First-principles data

Compound	Space group	Case	Theory	Remark	Result	experiment
monoclinic Lu2Se3	P21/m	-	PBEsol	-	calculated band gap 0.72 eV	-
monoclinic AlAs2GaInP	Cm	-	PBEsol	-	highest zone-centre vibration of the computed cell 412.4 cm⁻¹; energy of mixing from Ga2AlPAs2 and In2AlPAs2 in the Cm structure 1.637 meV/atom	-
monoclinic PtV	P21/m	-	CHGNet 0.3.0 (machine-learned potential)	-	lowest optical phonon at the zone centre (negative if imaginary) 41.25 cm⁻¹	-
tetragonal MoNNb	P4/nmm	-	HSE06	-	formation energy -0.87 eV per atom	-
NaLiSeO4	I-4	-	HSE06	-	calculated band gap 6.23 eV	-
tetragonal BeCdTe4Zn2	P-42m	-	PBEsol	-	static dielectric constant 11.0	-
monoclinic O2Si	C2	uniaxial strain ∥ [100]: +1.5%, transverse dimensions constant	non-SCC DFTB (tight binding)	-	energy relative to the unstrained cell 1.045 meV/atom; uniaxial stress, positive in tension 1.403 GPa	-
rhombohedral Mo2O3	R-3c	uniaxial strain ∥ [11-20]: +1.5%, transverse dimensions constant	TASK	-	density of states within about 0.2 eV of the Fermi level 0.134 states/eV per atom	-
rhombohedral AlIn2N4Sc	R-3m	-	r2SCAN	-	volume 11.3 Å³ per atom	-
hexagonal ordered Zr2In0.5Al0.5	P-6m2	-	r2SCAN	-	volume 21.5 Å³ per atom	-
Ba6Cu2AuBi3	Immm	-	rev-vdW-DF2	-	formation energy -0.66 eV per atom	-
orthorhombic Au5Mo	Cmmm	-	HSE06	not the ground state	net magnetic moment 0.60 μB per atom	-
trigonal Al4AsGa2P5	P3m1	-	mTASK	-	hole mass (harmonic mean over directions) 0.405 m_e	-
trigonal AlIn2N2Sb	P3m1	-	PBEsol	doubtful	density of states within about 0.2 eV of the Fermi level 0.228 states/eV per atom	-
B2 CoHf	Pm-3m	-	LAK	not the ground state	formation energy -0.41 eV per atom	formation enthalpy = -85.6 kJ/mol (298 K, direct synthesis calorimetry)
orthorhombic STi3	Cmcm	-	MACE-MPA-0 (machine-learned potential)	-	shear modulus (Hill average) 57.64 GPa; Young's modulus (Hill average) 152.0 GPa; Poisson's ratio (Hill average) 0.319; longitudinal speed of sound in a polycrystal 6.731 km/s; transverse speed of sound in a polycrystal 3.473 km/s; elastic Debye temperature 466.7 K	-
rhombohedral ordered In0.6Al0.4As	R3m	at 4 gigapascals	GFN1-xTB (tight binding)	-	volume 23.4 Å³ per atom	-
K2HOCl	P21/m	-	r2SCAN	-	mean electronic relative permittivity 2.276; long-wavelength refractive index (mean over directions) 1.509	-
orthorhombic B2RhRu2Sc	Cmmm	-	PBEsol	-	formation energy -0.55 eV per atom	-
orthorhombic MgSc2	Cmcm	-	PBEsol	-	density of states within about 0.2 eV of the Fermi level 1.383 states/eV per atom	-
cubic Ir4PtTi	F-43m	-	SevenNet-l3i5 (machine-learned potential)	-	volume 16.2 Å³ per atom	-
trigonal CGe2Si5	P3m1	strained +1.5% in shear between [11-20] and [1-100]	r2SCAN	-	calculated band gap 0.00 eV	-
orthorhombic O8Si2TiW	Imm2	-	rVV10	-	density of states within about 0.4 eV of the Fermi level 0.320 states/eV per atom; spin polarisation near the Fermi level 27.96 %; largest spin moment on one atom 0.477 μB	-
hexagonal AgAuRb2Te2	P-6m2	cell parameters taken from K2AgAuTe2	LAK	-	density of states within about 0.2 eV of the Fermi level 0.031 states/eV per atom	-